Computed values

- InB2P2As (I-4m2): PET-OMat-S (machine-learned potential) ΔH_f 0.03 eV/atom
- Ni3CoSi8 (Pmmm), +2% biaxial strain in the (001) plane: GFN1-xTB (tight binding) (remark: without LO-TO splitting) highest phonon wavenumber at q = 0 (without LO–TO splitting) 326 cm^-1
- In2Te2S (R3m): DFT-LDA (remark: doubtful: it includes the strain energy of another functional's geometry) ΔH_f -0.32 eV/atom
- InS (P63/mmc): PBE+D3(BJ) c33 37.49 GPa, c44 9.94 GPa
- SnTiBa2O6 (P4/mmm), +1% biaxial strain in the (001) plane, other dimensions held: DFT-LDA (remark: doubtful) hole effective mass (harmonic mean over directions) 1.155 m_e
- B1 TiC: DFT (PBE) Hill-averaged Poisson ratio 0.211, speed of sound (longitudinal, polycrystalline) 10.05 km/s, polycrystalline shear wave velocity 6.079 km/s, Debye temperature Θ_D from the average sound velocity 922.7 K; vs expt.: Poisson's ratio = 0.19 (bulk value), longitudinal speed of sound = 10.12 km/s (ceramic, ultrasonic pulse-echo), transverse speed of sound = 6.1 km/s (ceramic, 96% dense, pulse-echo ultrasonic), Debye temperature = 916 K (single crystal)
- HgMnSSe (R3m): DFT-LDA (remark: not the ground state) net magnetic moment μ 1.20 Bohr magnetons per atom
- BiSbSTe2 (R3m), +1.2% biaxial strain in the (0001) plane: PBE+D3(BJ) calculated VBM–CBM gap 0.44 eV
- PbH2 (P42/mnm), at 16 GPa: DFT (PBEsol) calculated VBM–CBM gap 0.00 eV
- WTeO6 (P4/mbm): r2SCAN meta-GGA (remark: doubtful: it includes the strain energy of another functional's geometry) ΔH_f -1.58 eV/atom
- vacancy-ordered double perovskite Cs2SnCl6 (Fm-3m): DFT (PBEsol) average volume per atom 30.7 Å3/atom; vs expt.: volume = 30.78 Å³/atom (diffraction)
- ordered Cs0.5Rb1.5Se3 (Cm), -1.5% biaxial strain in the (001) plane: DFT-LDA m_e* 0.51 m_e